{"formula": "orthorhombic YCu4Al8", "sg": "Immm", "case": "neutral Al vacancy (VAl) (10-fold site), 26-atom cell", "xc": "SCAN", "DOS within ~0.4 eV of EF [states/eV per atom]": 0.255}
{"formula": "alpha-GeTe", "sg": "R3m", "xc": "DFT (PBEsol)", "cell parameter a [angstrom]": 4.155, "c lattice constant [angstrom]": 10.43, "experiment": "a = 4.163 Å (powder X-ray diffraction)"}
{"formula": "InS", "sg": "P63/mmc", "case": "sheet, 3 layers", "xc": "PBE+D3(BJ)+SOC", "ionization energy [eV]": 5.99}
{"formula": "nitratine (NaNO3)", "case": "neutral Na vacancy (VNa), 40-atom cell", "xc": "DFT (PBEsol)", "total spin moment ms of the cell [μB]": 0.999, "maximum site-projected spin moment [μB]": 0.050}
{"formula": "orthorhombic B3NP2", "sg": "Imm2", "case": "neutral P antisite on the B site (PB) (next to 2 N), 30-atom cell, from the pure elements", "xc": "LAK", "remark": "doubtful: it includes the strain energy of another functional's geometry", "E_form [eV]": 2.49}
{"formula": "rhombohedral BeGeAs2", "sg": "R3m", "xc": "SCAN", "remark": "doubtful: it includes the strain energy of another functional's geometry", "heat of formation [eV/atom]": -0.18}
{"formula": "monoclinic TiZnTe4", "sg": "P2/m", "case": "(100) surface, 11.8 Å film", "xc": "DFT (PBEsol)", "computed band gap [eV]": 0.00}
{"formula": "tetragonal TiAl", "sg": "P4/nmm", "case": "(100) surface, 7.0 Å film", "xc": "r2SCAN+rVV10", "work function φ [eV]": 3.54}
{"formula": "monoclinic Sn3Si2Ge3", "sg": "Cm", "xc": "SCAN", "heat of formation [eV/atom]": 0.17}
{"formula": "orthorhombic TiSnSi2O8", "sg": "Immm", "case": "Sb-for-Si substitution (SbSi), 1 in 6", "xc": "DFT-LDA", "remark": "doubtful", "total spin moment ms of the cell [μB]": 0.328, "maximum site-projected spin moment [μB]": 0.150}
{"formula": "Cd2ZnS2Se", "sg": "I-4m2", "case": "(100) surface, 8.1 Å film", "xc": "vdW-DF-cx", "E_vac − E_CBM [eV]": 4.10}
{"formula": "delta-Al3Ni2", "xc": "DFT-LDA", "DOS within ~0.2 eV of EF [states/eV per atom]": 0.259}
{"formula": "AlPS4", "sg": "I-4", "case": "(100) surface, 11.1 Å film", "xc": "MACE-MPA-0 (machine-learned potential)", "specific surface energy [J/m^2]": 0.29}
{"formula": "rhombohedral Hg5SSe4", "sg": "R3m", "xc": "WC", "remark": "doubtful: it includes the strain energy of another functional's geometry", "heat of formation [eV/atom]": -0.18}
{"formula": "tetragonal Cs2FI", "sg": "P4/mbm", "case": "(100) surface, 17.4 Å film", "xc": "WC", "ionization energy [eV]": 3.29}
{"formula": "In4AlAs2Sb3", "sg": "R3m", "case": "(11-20) surface, 6.8 Å film", "xc": "DFT (PBEsol)", "ionization energy [eV]": 4.82}
{"formula": "cubic Cr3CuN", "sg": "Pm-3m", "xc": "DFT (PBEsol)", "cell parameter a [angstrom]": 3.741, "volumetric mass density [g/cm³]": 7.409, "average nearest-neighbor distance ⟨dNN⟩ [angstrom]": 2.025, "average distance from N to its 6 nearest neighbors [angstrom]": 1.870}
{"formula": "cubic MgZr3", "sg": "Pm-3m", "case": "(111) surface, 10.2 Å film", "xc": "EAM (force field)", "specific surface energy [J/m^2]": 1.31}
{"formula": "orthorhombic Sn2SiGe3", "sg": "Imm2", "case": "(100) surface, 4.2 Å film, hydrogen-capped", "xc": "DFT (PBE)", "E_vac − E_CBM [eV]": 3.66}
{"formula": "orthorhombic HfTiGe2", "sg": "Amm2", "case": "(010) surface, 7.7 Å film", "xc": "DFT (PBE)", "work function φ [eV]": 3.86}
{"formula": "tetragonal Pb2SSe", "sg": "P4/nmm", "case": "(100) surface, 6.4 Å film", "xc": "r2SCAN meta-GGA", "E_vac − E_CBM [eV]": 3.86}
{"formula": "IrO2", "case": "(001) film, about 10 Å thick", "xc": "DFT (PBEsol)", "remark": "doubtful", "thickness between the outermost atoms [angstrom]": 7.883}
{"formula": "hexagonal YAuO2", "sg": "P63/mmc", "case": "F-for-O substitution (FO), under -1.5% of biaxial strain in the (0001) plane, 1 in 16", "xc": "DFT (PBE)", "substitution energy E_sub [eV]": 0.89}
{"formula": "tetragonal GeSi7", "sg": "I-42m", "case": "neutral Ge vacancy (VGe), 32-atom cell, Ge-rich", "xc": "r2SCAN meta-GGA", "E_form [eV]": 3.80}
{"formula": "NaAgSc2Te2Se2", "sg": "P4/mmm", "xc": "PET-MAD-S 1.6 (machine-learned potential)", "GH [GPa]": 32.65, "polycrystalline Young's modulus (Hill) [GPa]": 84.06, "single-crystal elastic constant C11 [GPa]": 120.7, "single-crystal elastic constant C12 [GPa]": 37.63, "single-crystal elastic constant C13 [GPa]": 32.23, "single-crystal elastic constant C33 [GPa]": 149.5}
{"formula": "rock-salt ScN", "sg": "Fm-3m", "xc": "SevenNet-0 (machine-learned potential)", "bulk modulus [GPa]": 179, "experiment": "bulk modulus 221 GPa (powder, synchrotron XRD in a diamond anvil cell to 53.9 GPa)"}
{"formula": "orthorhombic PtSi", "sg": "Pnma", "case": "(010) surface, 7.2 Å film", "xc": "DFT (PBEsol)", "specific surface energy [J/m^2]": 1.71}
{"formula": "monoclinic Cd2Zn3SeTe4", "sg": "Cm", "xc": "HSE03", "computed largest eigenvalue gap in the neighborhood of the Fermi level [eV]": 1.288, "computed highest occupied to lowest unoccupied eigenvalue gap [eV]": 1.288}
{"formula": "monoclinic CoPtGeSi", "sg": "P21", "xc": "MACE-MPA-0 (machine-learned potential)", "GH [GPa]": 35.56, "polycrystalline Young's modulus (Hill) [GPa]": 98.75}
{"formula": "CsCl-type LiAg", "sg": "Pm-3m", "xc": "DFT (PBEsol)", "bulk modulus [GPa]": 50}
{"formula": "BiSb3Se4Te2", "case": "neutral Se vacancy (VSe) (site 3 of 4) in a sheet, 20-atom cell", "xc": "DFT (PBE)", "computed largest eigenvalue gap in the neighborhood of the Fermi level [eV]": 0.462, "computed highest occupied to lowest unoccupied eigenvalue gap [eV]": 0.462}
{"formula": "monoclinic BaSr2Ca15", "sg": "C2/m", "xc": "r2SCAN+SOC", "remark": "doubtful: it includes the strain energy of another functional's geometry", "ΔE_mix vs. C2/m SrCa5 and C2/m BaCa5 [meV/atom]": 0.196}